Simulation summary

| crystal | space group | case | functional | remark | workfunction [eV] | lab value |
|---|---|---|---|---|---|---|
| AuCuSn2 | P-3m1 | (10-10) surface, 7.5 Å film | rev-vdW-DF2 | - | 4.34 | - |
| TiNbRu4Al2 intermetallic | R-3m, no. 166 | (10-10) surface, 6.2 Å film | WC | - | 4.00 | - |
| Ga2AlP2Sb | I-4m2 | (100) surface, 6.1 Å film | PBEsol | doubtful | 4.78 | - |
| (1 1 1) L12 Cu3Pt surface | - | 4.2 Å film | PBE | doubtful: the k-mesh, or the interpolation on it, may be too coarse | 5.03 | - |
| WMoGe2Si2 | C2/m | (100) surface, 16.2 Å film | PBE | - | 4.47 | - |
| InAs (indium arsenide) | - | (001) slab, about 14 Å thick | LDA | - | 4.70 | - |
| (1 1 0) Ti2CN surface | P4/mmm, no. 123 | 6.4 Å film | PW91 | - | 3.37 | - |
| AlCu | R-3m | (10-10) surface, 6.4 Å film | revPBE | - | 4.04 | - |
| Bi | - | (0001) film, about 8 Å thick, with Sb for the outermost Bi | PBEsol | doubtful | 4.70 | - |
| BeHg2Zn intermetallic | P2_1, no. 4 | (0 0 1) surface, 6.3 Å film | PW91 | - | 4.25 | - |
| (0001) Te surface | P3_121, no. 152 | 4.0 Å film | SCAN | - | 4.15 | Te (P3121): work function = 4.7 eV (polycrystal, preferred literature value) |
| TaS2 (tantalum sulfide) | R-3m, no. 166 | isolated sheet, 4 layers | r2SCAN | - | 5.15 | TaS2 (P63/mmc): work function = 5.6 eV |